Simulation summary

Calculations on MgRh₂Sn [#225] with LAK yield a density of states within about 0.2 eV of the Fermi level of 0.381 states/eV per atom and a mean Fermi velocity of 4.519 10⁵ m/s.
Calculations on WMoN [#119] with rSCAN yield a density of states within about 0.2 eV of the Fermi level of 0.596 states/eV per atom.
Calculations on Sr₂CuO₃ [#71] (+0.75% uniaxial strain along [010]) with GGA-PBEsol yield a density of states within about 0.2 eV of the Fermi level of 0.117 states/eV per atom, an energy relative to the unstrained cell of 0.466 meV/atom and a uniaxial stress, positive in tension of 1.356 GPa.
Calculations on Ti₂CuAl [#65] (at 6 GPa) with optB88-vdW yield a density of states within about 0.2 eV of the Fermi level of 1.031 states/eV per atom and a mean Fermi velocity of 3.055 10⁵ m/s.
Calculations on a two-dimensional structure of TiSe₂ with GGA-PBE yield a density of states within about 0.2 eV of the Fermi level of 0.304 states/eV per atom.
Calculations on a two-dimensional structure of CuO with r2SCAN+D3(BJ) yield a density of states within about 0.2 eV of the Fermi level of 0.436 states/eV per atom.
With LDA, we obtain for pyrolusite (MnO₂) (-1.5% biaxial strain in the (001) plane, other dimensions held) a density of states within about 0.2 eV of the Fermi level of 0.253 states/eV per atom and a largest spin moment on one atom of 2.537 μB. As measured, unstrained MnO2 (P42/mnm) has an ordered moment of 2.34 μB (for Mn).
Calculations on Zr2Ga3Al3 [I-4m2] (+1.6% biaxial strain in the (001) plane) with GGA-PBEsol yield a density of states within about 0.2 eV of the Fermi level of 0.279 states/eV per atom, an energy relative to the unstrained cell of 6.235 meV/atom and a mean in-plane stress, positive in tension of 3.649 GPa.
With r²SCAN, we obtain for V₂SiC [#123] a density of states within about 0.2 eV of the Fermi level of 0.710 states/eV per atom, a mean Fermi velocity of 3.914 10⁵ m/s, a shear modulus (Hill average) of 98.72 GPa, a Young's modulus (Hill average) of 253.9 GPa, an elastic constant C11 of 343.1 GPa and an elastic constant C12 of 173.8 GPa.
Calculations on MoAlN2 [P3m1] with AM05 yield a density of states within about 0.2 eV of the Fermi level of 0.734 states/eV per atom and a mean Fermi velocity of 2.387 10⁵ m/s.
Calculations on AgIn [#156] (+1.6% uniaxial strain along [0001], other dimensions held) with LDA (remark: doubtful) yield a density of states within about 0.2 eV of the Fermi level of 0.341 states/eV per atom.
Calculations on WNbMo₂ [#10] with revPBE yield a density of states within about 0.2 eV of the Fermi level of 0.460 states/eV per atom and a mean Fermi velocity of 7.505 10⁵ m/s.